RuO(NO$_{3}$)$_{2}$ [P4bm, tetragonal]; r2SCAN+rVV10; calculated band gap 0.62 eV
Co$_{3}$Se$_{4}$ [Cmmm, orthorhombic]; r²SCAN; formation energy -0.19 eV/atom; vs lab value: Co0.75Se (alloy, γ): formation enthalpy -71.4 kJ/mol (873 K result recalculated to 298 K with estimated heat capacity, isopiestic vapour pressure)
InNbF$_{8}$ [P422, tetragonal]; r2SCAN+rVV10; formation energy -3.08 eV/atom
Li$_{2}$AgF$_{6}$ [P2$_{1}$/c, monoclinic]; r²SCAN (remark: the magnetic order is undecided); maximum atomic magnetic moment μ$_{max}$ 0.40 μB; magnetization 0.11 T; magnetic energy difference ΔE = E$_{other}$ − E$_{FM}$ (lowest-energy other order) 0.0 meV per magnetic atom
hexagonal Bi$_{2}$Ge$_{2}$Te$_{5}$; rev-vdW-DF2; atomic volume 31.2 Å^3/atom
ZrFe$_{2}$Ge$_{2}$ [I4/mmm, tetragonal], double counting: fixed, bands: r2scan, kelvin: 600; r2SCAN+DMFT at 600 K with a fixed double counting; percentage of magnetic-ion-derived states at the poorer edge of the DMFT gap E$_{g}$, reported as 0 if E$_{g}$ is zero or set by a wide band 0.00 %
CrVO4-type TiPO$_{4}$; r2SCAN+U; atomic volume 11.3 Å^3/atom; vs lab value: volume 11.09 Å³/atom (diffraction)
Mg$_{3}$Mn$_{2}$N$_{4}$ [Cmcm, orthorhombic]; r²SCAN; maximum atomic magnetic moment μ$_{max}$ 3.13 μB; magnetization 0.00 T; magnetic energy difference ΔE = E$_{other}$ − E$_{FM}$ (lowest-energy other order) -156 meV per magnetic atom
L10 FePd; OFR2; mass density 10.09 g/cm^3; density of states at the Fermi energy 0.61 per eV per atom
Tl$_{2}$Ge$_{2}$S$_{5}$ [C2/c, monoclinic]; r²SCAN; electronic contribution to the dielectric constant from r2SCAN 5.59
Bi$_{2}$CoSnO$_{6}$ [P2$_{1}$/c, monoclinic]; r2SCAN+U+rVV10; energy above the convex hull of competing phases 26 meV per atom
TiMnSb(001) surface [P4/nmm, tetragonal]; r²SCAN; surface energy per unit area 0.68 J m⁻²